Simulation summary

Nb2La2SiO9 (C2/m, no. 12) was studied in PBEsol, where its lattice constant a equals 16.99 Å, its lattice constant b equals 5.726 Å, its lattice constant c equals 7.916 Å, its density equals 5.900 g/cm³, its mean distance to the nearest neighbour equals 1.893 Å and its β of the conventional cell equals 111.6 °.

Within HSE06, Cd6MgSe5Te2 (R3m, no. 160) is found to have a lattice constant a of 4.416 Å, a lattice constant c of 75.67 Å, a density of 5.257 g/cm³ and a mean distance to the nearest neighbour of 2.674 Å.

Within PBEsol, CsBrF6 (R-3m, no. 166) is found to have a lattice constant a of 5.763 Å, a density of 3.604 g/cm³ and a mean distance to the nearest neighbour of 2.057 Å.

Within r2SCAN, WAs2 (C2/m, no. 12) ((001)-plane biaxial strain: +1.6%) is found to have a lattice constant a of 9.223 Å, a lattice constant b of 3.405 Å, a lattice constant c of 7.664 Å, a density of 10.62 g/cm³, a mean distance to the nearest neighbour of 2.568 Å and a shortest distance from As to its first shell of neighbours of 2.477 Å. When WAs2 (C2/m) is measured, a = 9.085, b = 3.318, c = 7.69 Å (powder, X-ray diffraction, on the paper's own axes).